Computed values

| crystal | symmetry | system | method | remark | highest Γ-point phonon frequency [cm^-1] | expt. |
|---|---|---|---|---|---|---|
| orthorhombic Sr2CdBi2 | #36 | - | HSE | without LO-TO splitting | 143 | - |
| tetragonal ZrCdGa2 | #123 | under 1.5 GPa pressure | r²SCAN | without LO-TO splitting | 219 | - |
| AlB2-type CaSi2 | #191 | under 10 GPa pressure | HSE | without LO-TO splitting | 494 | CaSi2 (layered Zintl phase, R-3m) at ambient pressure: highest zone-centre phonon = 415 cm⁻¹ (powder, Raman spectroscopy) |
| HfSn2Se6 | R-3 | +2.4% uniaxial strain along [11-20] | r2SCAN+D3(BJ) | without LO-TO splitting | 235 | - |
| tetragonal ordered InP0.25As0.5Sb0.25 | #82 | - | GGA-PBEsol | without LO-TO splitting | 292 | - |
| orthorhombic Cd2Al | #65 | constrained to the Zn2Al lattice | HSE | without LO-TO splitting | 308 | - |
| rhombohedral Y2ZnPt3 | #166 | constrained to the Y2ZnNi3 lattice | HSE | without LO-TO splitting | 328 | - |
| cubic ZrRu3C | #221 | - | GGA-PBEsol | without LO-TO splitting | 542 | - |
| monoclinic IrAgTe4 | #10 | under 1 GPa pressure | HSE | without LO-TO splitting | 194 | - |
| tetragonal Ga7PAs6 | #119 | constrained to the Ga7PSb6 lattice | MACE-MPA-0 (machine-learned potential) | without LO-TO splitting | 262 | - |
| PdPtH6 | R-3 | -1.6% biaxial strain in the (10-10) plane | r²SCAN | without LO-TO splitting | 2069 | - |
| tetragonal Ga2AlBSb4 | #111 | - | GGA-PBEsol | without LO-TO splitting | 481 | - |
| Rb2K3AgO2Te | Pmm2 | +3% biaxial strain in the (100) plane | r2SCAN+D4 | without LO-TO splitting | 509 | - |
| orthorhombic Hf3CP2 | #71 | - | GGA-PBEsol | without LO-TO splitting | 530 | - |
| trigonal PdZn2 | #164 | - | SevenNet-0 (machine-learned potential) | without LO-TO splitting | 206 | - |
| hexagonal MgBr2 | #186 | - | rev-vdW-DF2 | without LO-TO splitting | 332 | - |
| hexagonal Ta3AlC2 | #194 | uniaxial [1-100] strain of +0.5% | PET-OMAD-S (machine-learned potential) | without LO-TO splitting | 653 | - |
| tetragonal ordered Sn0.125Ge0.25Si0.625 | #121 | - | GFN1-xTB (tight binding) | without LO-TO splitting | 457 | - |
| tetragonal Nb2VZn | #123 | - | MACE-MPA-0 (machine-learned potential) | without LO-TO splitting | 170 | - |
| tetragonal CoPt4Ni | #123 | uniaxial [100] strain of +1.5% | r²SCAN | without LO-TO splitting | 248 | - |
| gamma′-Ni3Al | Pm-3m | +2% uniaxial strain along [001] | GGA-PBEsol | without LO-TO splitting | 342 | - |
| tetragonal MoRu4Al3 | #123 | - | PET-OMat-S (machine-learned potential) | without LO-TO splitting | 368 | - |
| WNb4 | C2/m | - | GGA-PBEsol | without LO-TO splitting | 218 | - |
| YSc5WO12 | P1 | -2% biaxial strain in the (001) plane | GGA-PBEsol | without LO-TO splitting | 836 | - |